Simulation summary

Crystal  Space group  Case  expt.  Functional  Remark  Result
Mn3GaN3  Cm  -  -  r2SCAN  -  site magnetic moment (max.) 3.50 μB; volume magnetization μ0M 0.00 T; magnitude of the spin polarization at the Fermi level 0.0 %; ferromagnetic stabilization energy relative to the lowest competing magnetic order -295 meV per magnetic atom
rubidium tribromide  P4/mmm  -  -  r2SCAN+rVV10  -  D_calc 3.33 g cm⁻³; E_hull (compound itself excluded from the hull) 77 meV atom⁻¹; E_coh 2.30 eV per atom
LiLu3O5  P-1  -  -  r2SCAN  -  volume per atom 12.9 Å³/atom
IrTe6I3  R-3c  -  -  r2SCAN+D4  -  energy change ΔE on giving off solid I 0.33 eV per atom
GeSiH2Cl6  Pmn21  start: r²SCAN  -  GW (G0W0@r2SCAN)  -  calculated electronic band gap 8.49 eV
scheelite LuNbO4  I41/a  -  -  r2SCAN  -  magnetic moment 0.00 μB/atom
enargite-type copper thiophosphate  -  -  -  an optimally tuned hybrid (PBE-based)  -  short-range HFX fraction αSR (tuned) 24.6 %; spread of the Wannier function used for tuning 3.12 Å²
Ta2V3Ga  P63/mmc  -  -  r2SCAN  -  volume per atom 14.9 Å³/atom
ScIrF6  R-3  -  -  evGW0 from PBE  -  minimum direct band gap (evGW0) 6.05 eV
Sr7Co2O10  Imm2  -  -  r2SCAN  the magnetic order is undecided  site magnetic moment (max.) 1.52 μB; volume magnetization μ0M 0.13 T; magnitude of the spin polarization at the Fermi level 53 %; ferromagnetic stabilization energy relative to the lowest competing magnetic order 0.0 meV per magnetic atom
Sc2GeF8  Imm2  -  -  r2SCAN+rVV10  -  volume per atom 14.9 Å³/atom
LiCoN  Pnma  -  -  r2SCAN  -  volume per atom 9.2 Å³/atom
cubic EuNbO3  -  -  -  PBE  -  magnetic moment 1.38 μB/atom
Pb2BiVO6  Cmc21  -  -  HSE06  -  calculated min. direct gap 3.98 eV
Si4BC4S  P-3m1  -  -  r2SCAN+rVV10  -  formation energy from the elements -0.34 eV per atom
La3Mn3Fe2O12  P1  -  -  r2SCAN  -  magnetic moment 0.60 μB/atom
Cd2B2O5  P-1  -  volume = 11.68 Å³/atom (293 K, diffraction)  r2SCAN+rVV10  -  volume per atom 11.6 Å³/atom
Cu2ZnTcO6  P1  -  -  r2SCAN+rVV10  -  magnetic moment 0.10 μB/atom
phosphorus trichloride  Pnma  -  -  r2SCAN+rVV10  -  formation energy from the elements -0.87 eV per atom
LaNiO3  R-3c  -  density = 7.219 g/cm³ (rhombohedral)  r2SCAN+U+rVV10  -  D_calc 7.24 g cm⁻³; E_hull (compound itself excluded from the hull) -59 meV atom⁻¹; Fermi-level density of states 0.13 per eV per atom
VOsBe  Pnma  -  -  r2SCAN  -  volume per atom 12.0 Å³/atom
NiRuTaTe2  P1  -  -  r2SCAN+rVV10  -  calculated electronic band gap 0.00 eV
Na2LiSb  F-43m  -  -  r2SCAN+rVV10  -  D_calc 3.20 g cm⁻³; E_hull (compound itself excluded from the hull) 34 meV atom⁻¹; E_coh 2.26 eV per atom
K2MnI4  P21/m  -  -  r2SCAN+U+rVV10  -  volume per atom 41.0 Å³/atom
Rb2YBiS4  P2/m  -  -  HSE06+D3  -  magnetic moment 0.00 μB/atom
Hf3MnIr2  Cmmm  -  -  r2SCAN  -  average H binding energy at interstitial sites 0.13 eV per atom; ΔV/V0 on H insertion 2.2 %; number of H atoms inserted per formula unit 1; energy of the H-filled structure relative to competing phases 110 meV atom⁻¹; mean hydrogen binding energy in the H-filled host 0.13 eV
Np3Te4  I-43d  -  -  r2SCAN+rVV10  -  site magnetic moment (max.) 4.01 μB; volume magnetization μ0M 0.72 T; magnitude of the spin polarization at the Fermi level 99 %; ferromagnetic stabilization energy relative to the lowest competing magnetic order 31 meV per magnetic atom
KIrPtSb2  P4/nmm  -  -  r2SCAN  -  modulus of rigidity 13 GPa; elastic modulus 35 GPa
potassium tetrabromopalladate(II)  P4/mmm  -  formation enthalpy = -908.8 kJ/mol, or -1.346 eV/atom  r2SCAN+rVV10  -  formation energy from the elements -1.32 eV per atom
silver iron sulfide  P-4m2  -  -  r2SCAN  -  formation energy from the elements -0.41 eV per atom
K2LiRhCl6  P-3m1  -  -  r2SCAN+rVV10  -  D_calc 2.82 g cm⁻³; E_hull (compound itself excluded from the hull) -5 meV atom⁻¹; E_coh 3.46 eV per atom
CdCoVO4  Imma  -  -  r2SCAN  -  site magnetic moment (max.) 2.53 μB; volume magnetization μ0M 0.00 T